{"compound": "NaVSi2O6", "space_group": "C2/c", "method": "revPBE", "volume per atom [Å^3/atom]": 11.3, "experiment": "volume = 10.70 Å³/atom (diffraction)"}
{"compound": "Mg₁₀Si₃O₁₄(OH)₄", "space_group": "Pnn2, no. 34", "method": "RPBE", "volume per atom [Å^3/atom]": 9.5, "experiment": "volume = 8.94 Å³/atom (diffraction)"}
{"compound": "Na2ZnSn2S6", "space_group": "Fdd2", "method": "LDA", "volume per atom [Å^3/atom]": 23.8, "experiment": "volume = 25.28 Å³/atom (293 K, diffraction)"}
{"compound": "B₄C", "space_group": "Cm, no. 8", "method": "revPBE", "volume per atom [Å^3/atom]": 7.4}
{"compound": "demicheleite-(Br) (BiSBr)", "method": "GGA-PBE", "remark": "it relaxed far from the starting structure", "volume per atom [Å^3/atom]": 32.1, "experiment": "volume = 26.00 Å³/atom (diffraction)"}
{"compound": "α-WCl₆", "method": "rVV10", "volume per atom [Å^3/atom]": 25.1, "experiment": "volume = 25.50 Å³/atom (diffraction)"}
{"compound": "Ti₂InC", "space_group": "P6₃/mmc, no. 194", "method": "r2SCANh", "volume per atom [Å^3/atom]": 14.9}
{"compound": "AlO(OH)", "space_group": "Pmn2₁, no. 31", "method": "vdW-DF2", "volume per atom [Å^3/atom]": 7.7, "experiment": "volume = 7.05 Å³/atom (diffraction)"}
{"compound": "Yb₂Ni₁₂P₇", "space_group": "P6̄, no. 174", "method": "r2SCAN+rVV10", "volume per atom [Å^3/atom]": 12.0, "experiment": "volume = 12.36 Å³/atom (diffraction)"}
{"compound": "CsLu₇S₁₁", "space_group": "Cmce, no. 64", "method": "HSE", "volume per atom [Å^3/atom]": 25.6, "experiment": "volume = 25.13 Å³/atom (293 K, diffraction)"}
{"compound": "Pb₂(VO)₃(SeO₃)₅", "space_group": "Pnma, no. 62", "method": "PBE+U", "volume per atom [Å^3/atom]": 15.7, "experiment": "volume = 14.74 Å³/atom (293 K, diffraction)"}
{"compound": "Cr₂N", "space_group": "P3̄1m, no. 162", "method": "HSE06+D3", "volume per atom [Å^3/atom]": 10.6, "experiment": "volume = 9.97 Å³/atom (diffraction)"}
{"compound": "Zr₃Al", "space_group": "Pm3̄m, no. 221", "method": "r2SCAN0", "volume per atom [Å^3/atom]": 20.8, "experiment": "volume = 21.18 Å³/atom (diffraction)"}
{"compound": "RbTbSe₂", "space_group": "R3̄m, no. 166", "method": "HSE06+D3", "volume per atom [Å^3/atom]": 29.2, "experiment": "volume = 30.37 Å³/atom (153 K, diffraction)"}
{"compound": "delafossite CuFeO2", "space_group": "R-3m", "method": "GGA-PBE", "volume per atom [Å^3/atom]": 11.6, "experiment": "volume = 11.41 Å³/atom (diffraction)"}
{"compound": "rock-salt ThN", "space_group": "Fm3̄m, no. 225", "method": "BLYP", "volume per atom [Å^3/atom]": 18.0, "experiment": "volume = 17.01 Å³/atom (diffraction)"}
{"compound": "ZnS2", "space_group": "Pa-3", "method": "revPBE+D3", "volume per atom [Å^3/atom]": 16.9}
{"compound": "rock-salt MgS", "space_group": "Fm3̄m, no. 225", "method": "optB88-vdW", "volume per atom [Å^3/atom]": 17.8, "experiment": "volume = 17.61 Å³/atom (diffraction)"}
{"compound": "La₂MgTiO₆", "space_group": "P2₁/c, no. 14", "method": "LAK", "volume per atom [Å^3/atom]": 12.5, "experiment": "volume = 12.10 Å³/atom (diffraction)"}
{"compound": "rhombohedral BiI3", "space_group": "R-3", "method": "rVV10", "volume per atom [Å^3/atom]": 43.3, "experiment": "volume = 42.23 Å³/atom (diffraction)"}
{"compound": "YbCl₂", "space_group": "Pbca, no. 61", "method": "r2SCANh", "volume per atom [Å^3/atom]": 25.1, "experiment": "volume = 25.61 Å³/atom (diffraction)"}
{"compound": "Nb₃Se₅Cl₇", "space_group": "P2₁/m, no. 11", "method": "r2SCANh", "volume per atom [Å^3/atom]": 27.1, "experiment": "volume = 24.81 Å³/atom (diffraction)"}
{"compound": "A15 V₃Ir", "method": "vdW-DF-cx", "volume per atom [Å^3/atom]": 13.3, "experiment": "volume = 13.70 Å³/atom (diffraction)"}
{"compound": "TmAu2", "space_group": "I4/mmm", "method": "PET-OMat (a learned potential that was trained on PBE), at its own relaxed structure and not DFT's", "volume per atom [Å^3/atom]": 20.5, "experiment": "volume = 19.69 Å³/atom (diffraction)"}